First-principles data

| Formula | Space group | System | Functional | Remark | Result | measured |
|---|---|---|---|---|---|---|
| rhombohedral InSe | - | +1.5% uniaxial strain along [1-100] | PBEsol on HSE06 bands with spin–orbit coupling | - | electron mobility averaged over all directions at 300 K 1073 cm² V⁻¹ s⁻¹; electron mobility parallel to the applied stress at 300 K 903.6 cm² V⁻¹ s⁻¹; mean electron mobility transverse to the applied stress at 300 K 1158 cm² V⁻¹ s⁻¹; μ$_{h}$ (300 K, directional average) 137.7 cm² V⁻¹ s⁻¹; hole mobility parallel to the applied stress at 300 K 48.45 cm² V⁻¹ s⁻¹; average hole mobility perpendicular to the stress at 300 K 182.4 cm² V⁻¹ s⁻¹ | InSe (R3m): electron mobility 1390 cm²/(V s) (3.2e+14 carriers per cm³, in the basal plane, 295 K, Hall mobility, Hall effect); unstrained InSe (phase not stated): hole mobility 5 cm²/(V s) |
| TaVCu$_{6}$Zn$_{4}$ | I4/mmm, no. 139 | - | r²SCAN | - | electronic density of states near the Fermi level (within about 0.4 eV) 0.461 states/eV per atom; highest Gamma-point phonon wavenumber of the calculated cell 275.9 1/cm | - |
| BiSb$_{3}$S$_{6}$ | Cm, no. 8 | - | rVV10 | - | V/N 26 Å³/atom | - |
| KAgC$_{2}$ | P4/mmm, no. 123 | - | PBEsol | doubtful: it relaxed to a cell whose proportions differ from the given one's by over 8% | static dielectric constant 6 | - |